At the DFT-r2SCAN level, CoGe (space group P63/mmc) (started as P63/mmc) shows a density of states within about 0.2 eV of the Fermi energy of 0.536 states/eV per atom, a mean carrier speed at the Fermi energy of 5.148 10⁵ m/s and a relative energy E$_{rel}$ (reference: C2/m structure) of 54.37 meV/atom.
According to DFT-r2SCAN, La$_2$NiP (space group Pnma, no. 62) has a volume of 23.6 Å3/atom.
At the DFT-HSE06 level, Cs$_3$RbOBr$_2$ (space group Immm, no. 71) shows a lattice parameter a of 5.583 Å, a cell parameter along the b axis of 5.787 Å, a c of 18.23 Å, a mass per unit volume of 3.722 g/cm³ and an average nearest-neighbor distance of 3.078 Å.
According to vdW-DF-cx, C14H8S6 (space group P21/c) (at 4 GPa) has a reciprocal of the direction-averaged inverse hole effective mass of 1.693 mₑ.
According to SCAN0, Ho$_2$CN$_2$O$_2$ (space group P$\bar{3}$m1, no. 164) has a largest atomic spin magnetic moment of 3.967 μB.
According to PBE0, GaNaTe₂ (space group P4̄m2, tetragonal) (+1% (001) biaxial strain, out-of-plane dimension fixed) has a photon energy at which the absorption coefficient reaches 10 μm⁻¹ of 3.447 eV, an optical reflectance for 589 nm light of 19.19 %, a real refractive index (589 nm) of 2.554, a k (589 nm) of 0.105, a real refractive index (193 nm) of 2.448 and a k (193 nm) of 1.636.
According to DFT-r2SCAN, Sb$_2$SeO$_6$ (space group Ccce, no. 68) has a photon energy at which the absorption coefficient reaches 10 μm⁻¹ of 3.221 eV, an optical reflectance for 589 nm light of 19.86 %, a real refractive index (589 nm) of 2.608, a k (589 nm) of 0.002, a real refractive index (193 nm) of 2.157 and a k (193 nm) of 1.754.
At the DFT-r2SCAN level, Pt2Al3 (space group P-3m1) shows a lattice parameter a of 4.210 Å, a c of 5.186 Å, a mass per unit volume of 9.826 g/cm³, an average nearest-neighbor distance of 2.511 Å, a shortest center-to-vertex distance in the Pt coordination polyhedron of 2.493 Å and a first-shell Pt bond distance (max.) of 2.981 Å. In the lab, it shows a = 4.207, c = 5.173 Å (Ni2Al3 type, powder XRD with LaB6 standard). In the lab, Pt2Al3 (phase not stated) shows a density of 9.862 g/cm³ (phase stable below 1794 K, X-ray).
At the PBEsol+DMFT level, Nb$_2$S$_2$SeTe (space group Pm, no. 6) shows a largest persistent d-electron local moment in the paramagnet of 0.243 μB, a largest unscreened (instantaneous) d-shell local moment of 1.709 μB and a ratio of the quasiparticle effective mass to the band mass of 1.139.
According to TASK, Hf$_3$TiS$_8$ (space group R$\bar{3}$m, no. 166) has a reciprocal of the direction-averaged inverse hole effective mass of 0.383 mₑ.
At the DFT (LDA) level, Ca$_2$FeIr$_4$Ge$_3$ (space group P$\bar{4}$m2, no. 115) shows a net spin moment of 0.32 μB/atom.
At the HSE12 level, K2HgTiSe4 (space group I-42m) shows a calculated VBM–CBM gap of 2.82 eV.
At the PET-OMat-S (machine-learned potential) level, PbSn$_2$HgSe$_4$ (space group Imma, no. 74) (Imma order with 46% unlike pairs) shows a volume of 27.6 Å3/atom.
At the PET-OMAD-S (machine-learned potential) level, MgHfPtZn (space group P4$_2$/mmc, no. 131) shows a volume of 16.7 Å3/atom.
At the DFT (LDA) level, HfSn$_2$S$_2$Se$_4$ (space group P3m1, no. 156) shows a reciprocal of the direction-averaged inverse hole effective mass of 0.556 mₑ.
At the DFT-r2SCAN level, Ru5CoAl4 (space group P4/mmm) shows a density of states within about 0.2 eV of the Fermi energy of 0.628 states/eV per atom, a near-E$_F$ spin polarization of 11.32 % and a largest atomic spin magnetic moment of 2.338 μB.